formula  space group  case  functional  calculated band gap [eV]  experiment
Na(HF)2F·H2O  C2221  -  HSE  7.99  -
RbNa3O2  P4/nmm  start: r²SCAN  GW (G0W0 from r2SCAN)  4.29  -
MoRh5IrB3  Cmc21  -  r²SCAN  0.00  -
K4BeSb2  R-3m  -  DD-RSH-CAM with spin-orbit coupling  2.18  -
α-germanium monoselenide  -  -  GW (G0W0 from r2SCAN)  1.53  band gap = 1.2 eV (optical)
Sr2Cu2O5  Ima2  -  GGA-PBEsol  0.00  -
TlAgTe  Pnma  -  HSE  1.11  -
Li4H2B4O9  C2  -  HSE  8.74  -
MgMn3Fe8O16  Pm  -  r2SCAN+U  1.21  -
ScCu4Be  P63mc  -  r²SCAN  0.00  -
PtGaI7  Cm  -  HSE  0.45  -
Na2Ba2SnO5  P4/mmm  -  HSE  3.34  -
lithium aluminum telluride (LiAlTe2)  R3m  -  HSE  1.10  -
Ag2MnTe2  Cc  -  r²SCAN  1.26  -
Li2UPd2  I4/mmm  -  r²SCAN  0.00  -
Rb3K2Au4Cl  R-3m  -  r²SCAN  1.35  -
MnMoF6  R-3  -  r²SCAN  0.61  -
Ca2Zn2SiN4  C2/m  -  HSE  1.97  -
cesium hexachlorohafnate (Cs2HfCl6)  P-3m1  -  HSEsol  5.51  Cs2HfCl6 (Fm-3m): optical gap = 5.6 eV (powder, photoluminescence excitation maximum of the intrinsic 375 nm emission)
lead hexafluorozirconate (PbZrF6)  Pmma  -  r2SCAN+rVV10  4.80  -
AgInP2Se6  R3  -  HSE  1.60  -
Cs2NaIrF6  R-3m  -  HSE  4.78  -
NaCl-type silver(I) iodide  -  -  an optimally tuned hybrid with spin-orbit coupling  1.94  AgI (phase not stated): band gap = 2.8 eV (298 K)
CsTlLu2Se4  P2/m  -  HSEsol  2.06  -
yttrium trifluoride (YF3)  P63/m  -  HSE  10.43  -
Sr2TeI2  P-3m1  -  HSE  3.51  -
lithium cesium sulfate (CsLiSO4)  Pna21  -  r2SCAN0  8.42  -
RbCu2P  Fd-3m  -  HSEsol  2.10  -
BaBi2O6  P-31m  -  HSE  2.61  band gap = 1.93 eV (PbSb2O6 type)
Rb3Au2Br  I4/mmm  -  HSE  3.09  -
Ag2HgSiTe4  I-42m  -  HSE  0.68  -
Na2Mg3C9Cl8  P-3m1  -  r2SCAN+rVV10  0.07  -